* Li2PbNAs (space group #123), -0.5% biaxial strain in the (001) plane: optB88-vdW volume 16.9 Å³/atom
* ZrI4 (space group P2/c), at 6 GPa: HSE06@PBE computed smallest direct gap 2.041 eV
* InScAl2O6 (space group #14), +1% biaxial strain in the (001) plane: DFT-r2SCAN volume 11.1 Å³/atom
* ordered Hf0.75Ti0.25O2 (space group #65): RPBE energy of formation -3.12 eV/atom
* Pt4Au3 (space group #160): PET-OMat-S (machine-learned potential) shear modulus (Hill average) 31.23 GPa, Young's modulus (Hill average) 88.80 GPa, elastic constant C11 256.4 GPa, elastic constant C12 165.9 GPa, elastic constant C13 151.8 GPa, elastic constant C33 248.9 GPa
* copper(II) chloride (space group #164): PBE+D3 density of states within about 0.2 eV of the Fermi level 1.192 states/eV per atom, mean Fermi velocity 1.310 10⁵ m/s, spin polarisation near the Fermi level -97.60 %, largest spin moment on one atom 0.530 μB; vs expt.: CuCl2 (monoclinic layered, C2/m): ordered moment = 0.5 μB (for Cu, 2 K, neutron powder diffraction)
* La2CdGeO6 (space group #123): DFT-r2SCAN (remark: doubtful) density of states within about 0.2 eV of the Fermi level 0.056 states/eV per atom
* WMoSe2Te2 (space group #156), at 1.5 GPa: HSE06@PBE computed smallest direct gap 1.810 eV
* In3GaP2As2 (space group #8), +1% uniaxial strain along [010], other dimensions held: DFT-PBEsol computed smallest direct gap 0.170 eV
* AuPd4In3 (space group P-6m2): optB88-vdW (remark: doubtful) density of states within about 0.2 eV of the Fermi level 0.607 states/eV per atom
* ordered Sc0.5In0.5N (space group #166): WC energy of formation -1.13 eV/atom
* BaTiO3 (space group Amm2), -1.5% biaxial strain in the (010) plane: GLLB-SC mean electron mass 0.86 m_e; vs expt.: unstrained BaTiO3 (phase not stated): electron mass = 10 m_e (smallest effective mass, slightly oxygen-deficient)
* HfWO5 (space group #107): DFT-PBEsol computed smallest direct gap 1.499 eV
* HfFe6Ge6 (space group #191): DFT-PBE computed gap between filled and empty bands at the mesh's k-points, which can be wider than the band gap (0 if under 0.1 eV) 0.00 eV
* Mg3Cd5Te8 (space group Pm): DFT (LDA) mean electron mass 0.10 m_e
* Pb2BiNbO6 (space group Amm2), -3% biaxial strain in the (010) plane, other dimensions held: optB86b-vdW hole mass (harmonic mean over directions) 0.654 m_e
* HfZr2SiO8 (space group #82), on the lattice of HfZr2TiO8: DFT-PBE computed smallest direct gap 4.106 eV
* SrCo2P4 (space group #70): DFT-PBE lattice constant a 5.199 Å, lattice constant b 9.341 Å, lattice constant c 19.14 Å
* Ti2PdCoSi4 (space group Pm): DFT-PBEsol energy of formation -0.54 eV/atom
* ordered Hf0.5Zr0.5S2, sheet, -1.5% biaxial strain in its plane: DFT-r2SCAN energy relative to the unstrained cell 5.997 meV/atom, mean in-plane stress, positive in tension -1.625 N/m
* HfTiO4 (space group Pmn21), at 10 GPa: optB88-vdW (remark: doubtful) mean electron mass 1.49 m_e
* CuTaS3 (space group #62), +1.5% biaxial strain in the (001) plane: DFT-HSE06 computed smallest direct gap 1.170 eV; vs expt.: unstrained CuTaS3 (Pnma): band gap = 1.24 eV (photoluminescence)
* TaSe2, sheet: DFT-PBEsol work function 5.43 eV
* vacancy-ordered double perovskite Cs2PtCl6 (space group Fm-3m): PET-OMat-S (machine-learned potential) longitudinal speed of sound in a polycrystal 2.336 km/s, transverse speed of sound in a polycrystal 1.337 km/s, elastic Debye temperature 138.0 K